First-principles data

1. NaLiO2 (P-6m2, No. 187): DFT (LDA) C44 -19.10 GPa
2. VCu3 (Pm-3m, No. 221): HISS C44 53.09 GPa, largest atomic spin magnetic moment 2.699 μB, ν_H 0.351, longitudinal wave velocity of the polycrystalline aggregate 4.438 km/s, v_t (polycrystal) 2.124 km/s, Debye temperature derived from elastic moduli 298.8 K
3. LaHg3Al (I4mm, No. 107): MACE-MPA-0 (machine-learned potential) C44 23.99 GPa, ν_H 0.376, longitudinal wave velocity of the polycrystalline aggregate 2.836 km/s, v_t (polycrystal) 1.263 km/s, Debye temperature derived from elastic moduli 145.8 K
4. BaMgCu2 (R-3m, No. 166): MACE-MPA-0 (machine-learned potential) C44 12.83 GPa, ν_H 0.283, longitudinal wave velocity of the polycrystalline aggregate 3.354 km/s, v_t (polycrystal) 1.845 km/s, Debye temperature derived from elastic moduli 208.3 K
5. RbGaC2O6 (R-3, No. 148): SevenNet-0 (machine-learned potential) C44 12.88 GPa, ν_H 0.275, longitudinal wave velocity of the polycrystalline aggregate 4.729 km/s, v_t (polycrystal) 2.635 km/s, Debye temperature derived from elastic moduli 367.6 K
6. ZrTa2AlC2 (P63mc): MACE-MPA-0 (machine-learned potential) C44 125.4 GPa, ν_H 0.252, longitudinal wave velocity of the polycrystalline aggregate 6.006 km/s, v_t (polycrystal) 3.460 km/s, Debye temperature derived from elastic moduli 475.4 K
7. BaHfV2O8 (P-3m1, No. 164): PET-OMat-S (machine-learned potential) C44 27.21 GPa, ν_H 0.306, longitudinal wave velocity of the polycrystalline aggregate 4.802 km/s, v_t (polycrystal) 2.540 km/s, Debye temperature derived from elastic moduli 326.9 K
8. Cs4PI (R-3m): PET-OMat-S (machine-learned potential) C44 2.68 GPa, ν_H 0.352, longitudinal wave velocity of the polycrystalline aggregate 1.657 km/s, v_t (polycrystal) 0.791 km/s, Debye temperature derived from elastic moduli 68.07 K
9. RhPdZnAl (P4mm, No. 99): PET-OMat-S (machine-learned potential) C44 86.53 GPa, ν_H 0.328, longitudinal wave velocity of the polycrystalline aggregate 5.191 km/s, v_t (polycrystal) 2.628 km/s, Debye temperature derived from elastic moduli 363.8 K
10. Pb3Ge5 (R3m, No. 160): PET-MAD-S 1.6 (machine-learned potential) C44 10.32 GPa, ν_H 0.348, longitudinal wave velocity of the polycrystalline aggregate 2.746 km/s, v_t (polycrystal) 1.325 km/s, Debye temperature derived from elastic moduli 144.6 K
11. Ca2AuN (R3m, No. 160): PET-OMAD-S (machine-learned potential) C44 31.21 GPa, ν_H 0.278, longitudinal wave velocity of the polycrystalline aggregate 4.009 km/s, v_t (polycrystal) 2.223 km/s, Debye temperature derived from elastic moduli 274.1 K
12. Ca4Ga2Al (R-3m, No. 166): SevenNet-0 (machine-learned potential) C44 13.25 GPa, ν_H 0.368, longitudinal wave velocity of the polycrystalline aggregate 3.888 km/s, v_t (polycrystal) 1.774 km/s, Debye temperature derived from elastic moduli 194.1 K
13. CsRbPdH2 (R3m, No. 160): PET-OMat-S (machine-learned potential) C44 4.98 GPa, ν_H 0.337, longitudinal wave velocity of the polycrystalline aggregate 2.229 km/s, v_t (polycrystal) 1.105 km/s, Debye temperature derived from elastic moduli 116.5 K
14. LaZnSbN (R3m): MACE-MPA-0 (machine-learned potential) C44 22.94 GPa, ν_H 0.374, longitudinal wave velocity of the polycrystalline aggregate 3.629 km/s, v_t (polycrystal) 1.630 km/s, Debye temperature derived from elastic moduli 191.5 K
15. Sc2TiGaC (P4/mmm): MACE-MPA-0 (machine-learned potential) C44 89.69 GPa, ν_H 0.186, longitudinal wave velocity of the polycrystalline aggregate 7.112 km/s, v_t (polycrystal) 4.416 km/s, Debye temperature derived from elastic moduli 567.3 K
16. MgHg5Se4Te2 (P31m, No. 157): DFT-PBEsol C44 11.31 GPa, ν_H 0.370, longitudinal wave velocity of the polycrystalline aggregate 2.949 km/s, v_t (polycrystal) 1.339 km/s, Debye temperature derived from elastic moduli 144.2 K
17. In5GaSe3S3 (P3m1): rVV10 C44 10.19 GPa, ν_H 0.280
18. CaCdCu (P4/nmm, No. 129): MACE-MPA-0 (machine-learned potential) C44 23.17 GPa, ν_H 0.313, longitudinal wave velocity of the polycrystalline aggregate 3.481 km/s, v_t (polycrystal) 1.817 km/s, Debye temperature derived from elastic moduli 211.3 K
19. Cd3HgSe2Te2 (P3m1, No. 156): vdW-DF2 C44 8.90 GPa, ν_H 0.352, longitudinal wave velocity of the polycrystalline aggregate 2.891 km/s, v_t (polycrystal) 1.380 km/s, Debye temperature derived from elastic moduli 139.7 K
20. MgSc2HfO6 (R-3): PET-OMAD-S (machine-learned potential) C44 47.70 GPa, ν_H 0.247, longitudinal wave velocity of the polycrystalline aggregate 6.420 km/s, v_t (polycrystal) 3.723 km/s, Debye temperature derived from elastic moduli 537.7 K
21. MgLa2Y (P4mm, No. 99): MACE-MPA-0 (machine-learned potential) C44 31.24 GPa, ν_H 0.264, longitudinal wave velocity of the polycrystalline aggregate 3.359 km/s, v_t (polycrystal) 1.901 km/s, Debye temperature derived from elastic moduli 197.0 K
22. wurtzite beryllium oxide (P63mc, No. 186): DFT-r2SCAN C44 146.4 GPa, ν_H 0.202, longitudinal wave velocity of the polycrystalline aggregate 12.08 km/s, v_t (polycrystal) 7.380 km/s, Debye temperature derived from elastic moduli 1276 K [measured: C44 = 147.7 GPa (single crystal, 300 K), Poisson's ratio = 0.26 (ceramic), longitudinal speed of sound = 12.4 km/s, transverse speed of sound = 7.03 km/s (ceramic, sample density 2.84 g/cm3, not fully dense), Debye temperature = 1173 K (approximate)]
23. ZrTaNb (I4mm, No. 107): PET-OMat-S (machine-learned potential) C44 18.63 GPa, ν_H 0.394, longitudinal wave velocity of the polycrystalline aggregate 4.025 km/s, v_t (polycrystal) 1.685 km/s, Debye temperature derived from elastic moduli 209.4 K
24. VW7 (P4/mmm, No. 123): PET-OMAD-S (machine-learned potential) C44 115.5 GPa, ν_H 0.322, longitudinal wave velocity of the polycrystalline aggregate 4.890 km/s, v_t (polycrystal) 2.503 km/s, Debye temperature derived from elastic moduli 335.7 K
25. AgTlGeF6 (P312, No. 149): SevenNet-0 (machine-learned potential) C44 6.77 GPa, ν_H 0.397, longitudinal wave velocity of the polycrystalline aggregate 2.369 km/s, v_t (polycrystal) 0.978 km/s, Debye temperature derived from elastic moduli 123.3 K
26. NbRuBi (F-43m, No. 216): DFT-PBEsol C44 45.94 GPa, ν_H 0.357, longitudinal wave velocity of the polycrystalline aggregate 4.634 km/s, v_t (polycrystal) 2.183 km/s, Debye temperature derived from elastic moduli 268.7 K
27. GaAlBi2 (I-42d, No. 122): DFT-PBEsol C44 27.23 GPa, ν_H 0.285, longitudinal wave velocity of the polycrystalline aggregate 3.250 km/s, v_t (polycrystal) 1.781 km/s, Debye temperature derived from elastic moduli 186.4 K
28. AuAlTe2 (R-3m, No. 166): PET-OMat-S+D3(BJ) (machine-learned potential) C44 2.44 GPa, ν_H 0.391
29. Fe3InSn2 (P6/mmm, No. 191): DFT-HSE06 (remark: not the ground state; doubtful) C44 32.45 GPa, ν_H 0.235, longitudinal wave velocity of the polycrystalline aggregate 4.255 km/s, v_t (polycrystal) 2.504 km/s, Debye temperature derived from elastic moduli 308.1 K
30. NaSnAs (P63mc, No. 186): PET-OMat-S+D3(BJ) (machine-learned potential) C44 14.58 GPa, ν_H 0.236
31. PtNi5Sn2 (I4/mmm, No. 139): DFT-PBEsol C44 109.6 GPa, ν_H 0.305, longitudinal wave velocity of the polycrystalline aggregate 5.234 km/s, v_t (polycrystal) 2.770 km/s, Debye temperature derived from elastic moduli 390.6 K
32. SrThCl6 (R-3, No. 148): SevenNet-0 (machine-learned potential) (remark: doubtful: it relaxed to a cell whose proportions differ from the given one's by over 8%) C44 5.40 GPa, ν_H 0.193, longitudinal wave velocity of the polycrystalline aggregate 1.877 km/s, v_t (polycrystal) 1.158 km/s, Debye temperature derived from elastic moduli 114.1 K